First-principles data

ZrSiO4 in Cmmm
functional: GW (G0W0@PBEsol)
computed smallest direct gap: 3.212 eV

Pb2TiSnO6 in P4/mmm
functional: HSE03
computed smallest direct gap: 2.824 eV

Li5NCl2 in R-3m, +1.5% uniaxial strain along [1-100], other dimensions held
functional: optB88-vdW
computed smallest direct gap: 2.068 eV

SnO2 in P42/nmc
functional: DFT-PBE
computed smallest direct gap: 0.555 eV
measured: SnO2 (P42/mnm): band gap 3.5 eV (n-type electrode)

27R-SiC in R3m
functional: DFT-HSE06
computed smallest direct gap: 4.205 eV
measured: SiC (cubic, F-43m): smallest direct gap 6.0 eV (300 K)

Ag2CuClBr2 in P3m1
functional: rSCAN
computed smallest direct gap: 0.514 eV

Pb2SiN2Cl2 in C2/m
functional: DFT-HSE06
computed smallest direct gap: 3.512 eV

NaH2OCl in Cmcm
functional: DFT-HSE06
computed smallest direct gap: 6.702 eV

Ga5AlP5As in Cm
functional: HSE06@PBE
computed smallest direct gap: 1.628 eV

CaZrO3 in P3m1, +2% biaxial strain in the (0001) plane, other dimensions held
functional: GW (G0W0@PBE)
computed smallest direct gap: 5.335 eV

ordered In0.5Al0.5N in P3m1, -0.5% biaxial strain in the (0001) plane
functional: rSCAN
computed smallest direct gap: 1.352 eV
measured: In0.5Al0.5N (alloy, wurtzite, P63mc): optical gap 2.56 eV (film, sputtered on sapphire, degenerate n-type 10^20-10^21 cm-3, Burstein-Moss shifted)

rutile HfO2, +1.6% biaxial strain in the (001) plane, other dimensions held
functional: HSE06@PBE
computed smallest direct gap: 5.722 eV
measured: unstrained HfO2 (phase not stated): smallest direct gap 5.9 eV

YScAl2N4 in Pmm2, -2.25% biaxial strain in the (100) plane
functional: PBE0
computed smallest direct gap: 2.829 eV

Cd3Hg2S3Se2 in R3m, -0.5% biaxial strain in the (0001) plane
functional: HSE06+D3(BJ)
computed smallest direct gap: 0.621 eV

pyrargyrite (Ag3SbS3), at 1.5 GPa
functional: DFT-PBEsol
computed smallest direct gap: 1.185 eV

HfZrSe2Te2, sheet
functional: HSEsol
remark: doubtful: the step to a band edge, which was taken from another method's bands, may not hold here
computed smallest direct gap: 0.248 eV

HfTiSi2O8 in Pm, -3% biaxial strain in the (001) plane
functional: DFT-PBE
computed smallest direct gap: 1.786 eV

1T-HfS2 in P-3m1
functional: GW (G0W0@LDA)
computed smallest direct gap: 2.811 eV

Mg2HfZrO6 in P4/mmm
functional: DFT-PBE
computed smallest direct gap: 1.072 eV

chalcopyrite CuGaSe2 in I-42d, -0.5% uniaxial strain along [110]
functional: revPBE+D3(BJ)
computed smallest direct gap: 0.186 eV
measured: CuGaSe2 (I-42d): band gap 1.66 eV (bulk sample grown by CVD)

Ba2ZrTiO6 in P4/mmm, -2% biaxial strain in the (110) plane
functional: DFT-r2SCAN
computed smallest direct gap: 2.861 eV

LaScSi2O7 in C2
functional: PBE0
computed smallest direct gap: 7.353 eV

alpha-Ga2O3 in R-3c, +1.6% biaxial strain in the (0001) plane, other dimensions held
functional: HSE06@PBE
computed smallest direct gap: 4.120 eV
measured: unstrained Ga2O3 (α (corundum), R-3c): smallest direct gap 5.3 eV

Y2TiSiO7 in Cm
functional: HSEsol
computed smallest direct gap: 6.240 eV

Pb2ZrTiO6 in P4mm, -2% uniaxial strain along [001]
functional: GLLB-SC
computed smallest direct gap: 4.592 eV

ordered GaSe0.5S0.5, 2D form
functional: HSE06@PBE
computed smallest direct gap: 3.299 eV

α-B in R-3m
functional: DFT (LDA)
computed smallest direct gap: 1.853 eV
measured: B (amorphous): smallest direct gap 2.08 eV (298 K, onset of direct absorption, tentative assignment, 0.37 um film, optical absorption)

ordered CdSe0.5S0.5 in P-4m2, +1.5% biaxial strain in the (001) plane, other dimensions held
functional: HSEsol
computed smallest direct gap: 1.495 eV

AlGaN2 in P3m1, at 3 GPa
functional: GW (G0W0@PBEsol)
computed smallest direct gap: 4.182 eV

GeSb2SeTe3, 2D form
functional: DFT-HSE06
computed smallest direct gap: 0.685 eV

SrTiO3 in Amm2, -0.8% uniaxial strain along [100]
functional: GW (G0W0@PBE)
remark: doubtful: the cell may not be fully relaxed
computed smallest direct gap: 3.926 eV
measured: unstrained SrTiO3 (Pm-3m): smallest direct gap 3.85 eV (spectroscopic ellipsometry at room temperature)

KScHf2O6 in I-42m
functional: DFT-PBE
computed smallest direct gap: 3.275 eV